Simulation summary

Experiment gives CaF2 (Fm-3m) a volume of 13.50 Å³/atom (100 K, diffraction). Within DFT (PBE), fluorite calcium fluoride is found to have an atomic volume of 13.9 Å^3/atom.

triclinic Na1 P2 S6 Yb1 (P-1, No. 2) was studied in DFT (LDA), where its atomic volume equals 20.6 Å^3/atom.

In the lab, Ba1 Gd2 O5 Zn1 (Pnma) shows a volume of 14.34 Å³/atom (diffraction). orthorhombic Ba1 Gd2 O5 Zn1 (Pnma, No. 62) was studied in r²SCAN+rVV10, where its atomic volume equals 14.1 Å^3/atom.

When Ba5 O15 Ta4 (P-3m1) is measured, the volume is 14.29 Å³/atom (298 K, diffraction). trigonal Ba5 O15 Ta4 (P-3m1, No. 164) was studied in PBE0, where its atomic volume equals 14.3 Å^3/atom.

In experiments on Si3N4 (P63/m), the volume is 10.40 Å³/atom (295 K, diffraction). spinel silicon nitride was studied in OFR2, where its atomic volume equals 8.3 Å^3/atom.

Measurements on ZnF2 (P42/mnm) find a volume of 11.55 Å³/atom (diffraction). tetragonal zinc fluoride was studied in revPBE, where its atomic volume equals 12.7 Å^3/atom.

Within hybrid DFT (HSE06), WTe2 (Pmn21) is found to have an atomic volume of 28.7 Å^3/atom.

TaFe2 (P63/mmc) was studied in DFT (LDA), where its atomic volume equals 12.0 Å^3/atom.

Within DFT (r2SCAN), trigonal As2 Mn2 Sr1 (P-3m1, No. 164) is found to have an atomic volume of 23.2 Å^3/atom.

Measurements on NaI (Fm-3m) find a volume of 33.90 Å³/atom (diffraction). Within rVV10, NaCl-type sodium iodide is found to have an atomic volume of 33.5 Å^3/atom.

As measured, WC (P-6m2) has a volume of 10.38 Å³/atom (300 K, diffraction). Within hybrid DFT (HSE06), hexagonal WC (P-6m2) is found to have an atomic volume of 10.3 Å^3/atom.

As measured, Co2Si (Pnma) has a volume of 10.89 Å³/atom (diffraction). Co2Si (Pnma) was studied in MACE-MPA-0 (a learned potential that was trained on PBE), at its own relaxed structure and not DFT's, where its atomic volume equals 10.6 Å^3/atom.

Experiment gives ZnSe (F-43m) a volume of 22.76 Å³/atom (diffraction). Within OFR2, zinc-blende ZnSe (F-43m) is found to have an atomic volume of 22.3 Å^3/atom.

As measured, BaZn2As2 (Pnma) has a volume of 23.19 Å³/atom (diffraction). Within revPBE+D3, α-BaZn2As2 is found to have an atomic volume of 22.3 Å^3/atom.

When Li2SO4·H2O (P21) is measured, the volume is 10.33 Å³/atom (diffraction). monoclinic Li2SO4·H2O (P21, No. 4) was studied in DFT (PBEsol), where its atomic volume equals 10.3 Å^3/atom.

Within r²SCAN0, filled skutterudite CaFe4Sb12 is found to have an atomic volume of 23.8 Å^3/atom.